Within DFT-LDA, a neutral vacancy on the Au sublattice in Ti5Au2Al [I4/mmm] (32-site supercell, all Δμ = 0 relative to the elemental phases) (remark: doubtful: it includes the strain energy of another functional's geometry) is found to have an energy of formation of 2.71 eV.
Within DFT (PBEsol), a Pb substitutional on Ti in SrTiF5 [C2/c] (1 of 4 replaced) is found to have a ΔE_sub of 2.39 eV.
The (11-20) surface of Ba6Sr8Ni [R-3] (11.3 Å film) was studied in r2SCAN meta-GGA, where its average DOS within approximately ±0.2 eV of the Fermi level equals 1.305 states/eV per atom.
the HT-TiPtGe(001) surface (3.7 Å slab) was studied in HSE06 hybrid DFT, where its average DOS within approximately ±0.2 eV of the Fermi level equals 0.520 states/eV per atom.
The (110) surface of Ge2SbTe4 [C2/m] (7.8 Å film) was studied in HSEsol, where its average DOS within approximately ±0.2 eV of the Fermi level equals 0.397 states/eV per atom.
Within rVV10, MnCl2Br2 [P-1] is found to have a calculated largest energy gap near the Fermi level of 0.479 eV and a calculated energy gap between occupied and unoccupied states of 0.479 eV.
FePt2Ni5 [Cmmm] was studied in r2SCAN meta-GGA, where its length of lattice vector a equals 7.284 angstrom, its lattice parameter b equals 7.310 angstrom and its c equals 3.625 angstrom.
Experiment gives LiInSe2 (Pna21) a Debye temperature of 265 K (calorimetric, adiabatic microcalorimetry from 2 K). LISe (LiInSe2) [I4_1/amd] was studied in MACE-MPA-0 (machine-learned potential), where its C44 equals 18.33 GPa, its Poisson's ratio from the Hill-averaged bulk and shear moduli equals 0.250, its longitudinal acoustic velocity (polycrystalline average) equals 3.474 km s⁻¹, its transverse wave speed cT in a polycrystalline solid equals 2.005 km s⁻¹ and its ΘD (elastic) equals 234.7 K.